Calculated properties

huntite-type gadolinium iron borate | r²SCANh, Reuss's bound, as under hydrostatic pressure | bulk modulus K: 177 GPa
inverse Heusler Fe2CoSi (F-43m, cubic) | vdW-DF3-opt2 | a: 5.567 Å [measured: a = 5.64 Å (polycrystal, 295 K, powder X-ray diffraction)]
2-MnP4 (P-1) | B3LYP | calculated smallest direct gap: 2.07 eV [measured: MnP4 (monoclinic 8-layer (8L), C2/c): band gap 0.28 eV (single crystal, thermal gap, twice the resistivity activation energy, resistivity vs temperature)]
zinc telluride (F-43m, cubic) | HSE06 | calculated smallest direct gap: 2.13 eV [measured: band gap 2.26 eV (298 K)]
Ba2 O7 Si2 Zn1 (C2/c, monoclinic) | r²SCAN0 | εs: 8.6 [measured: static permittivity 7.5 (ceramic, microwave frequency)]
C14 Laves phase HfMn2 | optB86b-vdW | a: 4.856 Å | unit-cell edge length c: 8.076 Å [measured: a = 4.995, c = 8.213 Å (diffraction)]
antiferroelectric orthorhombic lead hafnate | optB88-vdW | a: 5.873 Å | b: 11.779 Å | unit-cell edge length c: 8.226 Å [measured: a = 5.856, b = 11.729, c = 8.212 Å (100 K, diffraction, on the paper's own axes)]
alpha-CoI2 (P-3m1) | r²SCAN+U+rVV10 | calculated smallest direct gap: 2.02 eV
barium aluminum selenide (BaAl4Se7) (Pc, monoclinic) | HSEsol | volume per atom: 25.9 Å^3/atom [measured: volume 25.32 Å³/atom (93 K, diffraction)]
ilmenite nickel(II) titanate (R-3, rhombohedral), using the r²SCAN-D3 relaxed structure | HSE06 (remark: on the structure from r²SCAN+D3) | optical permittivity ε_opt: 5.18
chalcopyrite cadmium silicon phosphide | revPBE+D3 | volume per atom: 20.5 Å^3/atom
TiBe12 (I4/mmm) | r²SCAN0 | a: 7.317 Å | unit-cell edge length c: 4.123 Å [measured: a = 7.35 Å (Mn12Th type)]
B1 lutetium mononitride | SCAN | volume per atom: 13.2 Å^3/atom [measured: volume 13.53 Å³/atom (diffraction)]
Cs2Ba3(P2O7)2 (P212121) | r2SCAN | a: 9.014 Å | b: 9.640 Å | unit-cell edge length c: 18.808 Å [measured: a = 9.017, b = 9.606, c = 18.689 Å (296 K, diffraction, on the paper's own axes)]
titanium(III) oxychloride (Pmmn, orthorhombic) | r²SCAN+D3 | formation enthalpy: -2.64 eV per atom [measured: formation enthalpy -761.5 kJ/mol (FeOCl type, 298 K)]
Ti5Si3 (P63/mcm) | PBE+D3 | bulk modulus K: 153 GPa [measured: bulk modulus 140 GPa (single crystal, Hill average of elastic constants measured by resonance)]